With SevenNet-0 (machine-learned potential), we obtain for Sn2Ge3C (space group Cm, monoclinic) (remark: doubtful: it relaxed to a cell whose proportions differ from the given one's by over 8%; without LO-TO splitting) a highest zone-center phonon of 537 cm⁻¹. With GGA-PBEsol, we obtain for V10MnCuSi4 (space group I-42m) (at 5 GPa) a density of states within about 0.4 eV of the Fermi level of 0.734 states/eV per atom. With HISS, we obtain for W2MoSiC4 (space group P3m1) (-3% biaxial strain in the (0001) plane, other dimensions held) a computed band gap of 0.00 eV. With MVS, we obtain for Sr4Ga6O12S (space group I-43m, cubic) (biaxially strained by +2.25% in the (001) plane) a computed smallest direct gap of 3.329 eV. Calculations on Zn2SnGeAsSb3 (space group P1, triclinic) with GGA-PBEsol yield a computed band gap of 0.00 eV. Calculations on C5H6N2Se4 (space group P-1, triclinic) (6 GPa) with N12-SX yield a computed band gap of 0.00 eV. With HSE12, we obtain for HgF (space group I4/mmm, tetragonal) a computed smallest direct gap of 3.829 eV. With r2SCAN+rVV10, we obtain for BiIn2FeO6 (space group R3, rhombohedral) (remark: not the ground state) a formation energy of -1.62 eV per atom. With r²SCAN, we obtain for LaIrSbO6 (space group P-31c, trigonal) a density of states within about 0.4 eV of the Fermi level of 0.407 states/eV per atom, a spin polarisation near the Fermi level of -69.67 %, a largest spin moment on one atom of 0.655 μB and an energy relative to the P312 order of 0.231 meV/atom. Calculations on BiS2 (space group C2/m, monoclinic) with GW (G0W0@r2SCAN) yield a computed band gap of 1.60 eV. In experiments on it, the band gap is 1.1 eV (monoclinic high-pressure phase, powder, UV-Vis-NIR spectroscopy). With GGA-PBEsol, we obtain for Hf2O3 (space group C2/m) (+0.75% uniaxial strain along [010]) a volume of 12.6 Å³ per atom. With LDA, we obtain for GeSc2Te4 (space group I-4, tetragonal) (remark: doubtful: it includes the strain energy of another functional's geometry) a formation energy of -0.54 eV per atom. Calculations on Y2FeAu (space group P4/mmm, tetragonal) (biaxially strained by +0.75% in the (001) plane) with r²SCAN (remark: doubtful) yield a largest spin moment on one atom of 2.698 μB, an orbital moment of the most magnetic element of 0.036 μB, an energy relative to the unstrained cell of 1.161 meV/atom and a mean in-plane stress, positive in tension of 1.043 GPa. Calculations on ScNbCu4Ga2 (space group P4/mmm) with MACE-MPA-0 (machine-learned potential) yield a volume of 14.6 Å³ per atom. With GGA-PBEsol, we obtain for Cu2Al3 (space group I4/mmm, tetragonal) a density of states within about 0.2 eV of the Fermi level of 0.337 states/eV per atom. With r2SCAN-L, we obtain for Li2CaPbCl6 (space group R3, rhombohedral) an electron effective mass of 1.21 electron masses. With HSEsol+SOC, we obtain for Hf3Ge2 (space group P4/mbm, tetragonal) a computed band gap of 0.00 eV. In the lab, Hf3Ge2 (P4/mbm) shows a band gap of 0 eV (metallic, no gap). With GGA-PBEsol, we obtain for a two-dimensional (2D) nanosheet of WMoS4 a computed band gap of 1.84 eV. With GGA-PBEsol, we obtain for LaCeCu2Ge2 (space group P-6m2, hexagonal) a density of 7.464 g/cm³, a mean distance to the nearest neighbour of 2.674 Å, a lattice constant a of 4.256 Å, a lattice constant c of 15.64 Å and a mean distance from the Ge site to its 3 nearest neighbours of 2.457 Å. With GGA-PBEsol, we obtain for LiNbO3-type ZnSnO3 (space group R3c) a shear modulus (Hill average) of 76.21 GPa, a Young's modulus (Hill average) of 200.7 GPa, an elastic constant C11 of 312.9 GPa, an elastic constant C12 of 150.4 GPa and an elastic constant C13 of 122.8 GPa. Calculations on CdCl2-type CoCl2 with optB88-vdW yield a bulk modulus of 30 GPa. Measurements on CoCl2 (R-3m) find a bulk modulus of 22.9 GPa. With OFR2, we obtain for MoPd7 (space group I4/mmm, tetragonal) (biaxially strained by -0.75% in the (100) plane) a computed band gap of 0.00 eV. With GGA-PBEsol, we obtain for Al4PAsBiSb (space group Pm, monoclinic) a formation energy of -0.17 eV per atom. Calculations on Mg3TiRh4 (space group P4/mmm) (+1.2% uniaxial strain along [001]) with PET-OMAD-S (machine-learned potential) yield a volume of 14.5 Å³ per atom.